Computed values

When Be2BaN2 (#140) is calculated with r2SCAN+rVV10, the atomic volume is 13.3 A^3/atom.
When PbNi2 (#194) is calculated with r²SCAN, the atomic volume is 14.7 A^3/atom.
We ran r²SCAN on Sn2Zr6O (#128) and found that its atomic volume is 20.1 A^3/atom.
We ran optB86b-vdW on SbTeSe (C2/m) and found that its atomic volume is 30.1 A^3/atom.
When TiSn(BO3)2 (R-3) is calculated with r²SCAN, the atomic volume is 11.1 A^3/atom.
We ran r²SCAN on HfSbTe (#71) and found that its atomic volume is 25.4 A^3/atom.
We ran r²SCAN on InGd3O (#221) and found that its atomic volume is 22.6 A^3/atom.
We ran HSE on SnGa4Sb2Te (#82) and found that its atomic volume is 29.5 A^3/atom.
We ran r2SCAN+U on K3MnV2O8 (C2/m) and found that its atomic volume is 14.7 A^3/atom.
When L12 Rh3Ta is calculated with GGA-PBEsol, the atomic volume is 14.2 A^3/atom. As measured, Rh3Ta (Pm-3m) has a volume of 14.38 Å³/atom (diffraction).
When Ir3Ni3Ti2 (#47) is calculated with r2SCAN+rVV10, the atomic volume is 12.8 A^3/atom.
When PdNi2Nb8Sb4 (#121) is calculated with GGA-PBEsol, the atomic volume is 17.7 A^3/atom.